formula & symmetry & case & functional & remark & total magnetic moment per atom [μ_B/atom] & observed \\
\hline
Fe4Pt4Ni3Pd & P1 & - & PBE & - & 1.3 & - \\
(10$\bar{1}$0) hcp cobalt surface & P6$_3$/mmc & thickness t = 12.8 Å & PBEsol & - & 1.6 & - \\
(100) TiVO$_4$ surface & I$\bar{4}$m2 & thickness t = 5.6 Å & PBE & - & 0.1 & - \\
Co$_2$Cu$_2$Al & Imm2 & - & r2SCAN & - & 0.6 & - \\
Mn$_2$CoZnF$_8$ & P2/m & - & PBEsol & - & 1.1 & - \\
L12 Fe$_3$Ga & Pm$\bar{3}$m & - & LDA & - & 1.6 & - \\
iron rhodium & - & (110)-oriented film, roughly 10 Å in thickness, outermost Fe sites occupied by Al & PBEsol & - & 1.3 & - \\
(101) KFe$_2$As$_2$ surface & I4/mmm & thickness t = 3.6 Å & PBE & - & 0.9 & - \\
CoNiBr$_4$ & C2/m & nanosheet, number of layers: 2 & rev-vdW-DF2 & - & 0.8 & - \\
H$_4$MnO$_2$Br$_2$ & C2/m & - & revTPSS & not the ground state & 0.6 & - \\
Fe$_3$Sn & P6$_3$/mmc & - & PBE & - & 1.7 & saturation moment per atom 1.7 μB (single crystal, 2 K, SQUID magnetometry) \\
CoPd$_3$ & Pm$\bar{3}$m & - & PBE & - & 0.8 & CoPd3 (phase not stated): saturation moment per atom 0.84 μB \\